PBE predicts that calcium hydride chloride (CaHCl) in P63/mmc, hexagonal has a minimum optical phonon frequency ω_min at the Γ point (imaginary modes negative) of 104.7 1/cm and an ε∞ (isotropic average) of 3.718. PBE gives ScVSi2 in Pmc21 (+3% uniaxial strain along [001]) an electronic density of states near the Fermi level (within about 0.2 eV) of 0.427 states/eV per atom, a strain energy per atom of 5.337 meV/atom and a uniaxial stress (+ tensile, − compressive) of 3.765 GPa. MACE-MPA-0 (machine-learned potential) predicts that rutile titanium dioxide in P42/mnm, tetragonal (ε_biax = +0.75% in the (001) plane) has a V/N of 11 Å³/atom. Experiment gives unstrained TiO2 (P42/mnm) a volume of 10.38 Å³/atom (diffraction). PBEsol predicts that ZrHfSiO6 in P2 (+4.5% uniaxial strain along [010], other dimensions held) (remark: doubtful) has a hole eff. mass (directional harmonic avg.) of 2.381 m_0 and a strain energy per atom of 13.89 meV/atom. MACE-MPA-0 (machine-learned potential) predicts that Ru3Fe3S8 (ruthenium iron sulfide) in R-3m, rhombohedral has a polycrystalline shear modulus in the Voigt-Reuss-Hill approximation of 33.45 GPa, an aggregate Young's modulus Y (VRH) of 91.09 GPa, a c11 of 132.4 GPa, a c12 of 76.39 GPa, a c13 of 107.7 GPa and a c33 of 188.2 GPa. LDA predicts that Al2In2BiAs2Sb in Pmm2, orthorhombic has a theoretical Eg of 0.0 eV. PET-OMAD-S (machine-learned potential) predicts that Hf3As2S3 in P-62m, hexagonal (remark: without LO-TO splitting) has an ω_max(Γ) of 395 1/cm. MACE-MPA-0 (machine-learned potential) predicts that RhCo2 intermetallic in P-6m2, hexagonal (uniaxial [0001] strain of +2%, laterally clamped) has a strain energy per atom of 5.847 meV/atom and a uniaxial stress (+ tensile, − compressive) of 7.407 GPa. r2SCAN gives Heusler TaRu2Al in Fm-3m, cubic an E_form of -0.8 eV per atom. MACE-MPA-0 (machine-learned potential) predicts that Fe3NiB4 (iron nickel boride) in Imm2, orthorhombic has a compression modulus of 241 GPa. PBEsol gives iron selenide (FeSe) in P63/mmc, hexagonal (-0.75% strain applied along the [1-100] axis) a V/N of 15 Å³/atom. Measurements on unstrained FeSe (P63/mmc) find a volume of 17.06 Å³/atom (diffraction). PBE predicts that ordered Zr0.5Hf0.5Si in Pmmm, orthorhombic (lattice fixed to that of ZrTaSi2) has an electronic density of states near the Fermi level (within about 0.2 eV) of 0.439 states/eV per atom and a mean Fermi speed of 4.549 10⁵ m/s. PET-OMat-S+D3(BJ) (machine-learned potential) gives ScInSe2Te in R3m a minimum optical phonon frequency ω_min at the Γ point (imaginary modes negative) of 26.29 1/cm. PBE predicts that delta-TiH2 in Fm-3m (-2.25% biaxial strain in the (110) plane, other dimensions held) has an electronic density of states near the Fermi level (within about 0.2 eV) of 0.530 states/eV per atom, a mean Fermi speed of 1.989 10⁵ m/s, a strain energy per atom of 6.289 meV/atom and a mean in-plane stress (negative in compression) of -6.830 GPa. LAK predicts that CuIn2PS2 in I-4m2 has a hole eff. mass (directional harmonic avg.) of 0.375 m_0. r2SCAN predicts that Pd5CdAs in P4/mmm has a V/N of 16 Å³/atom.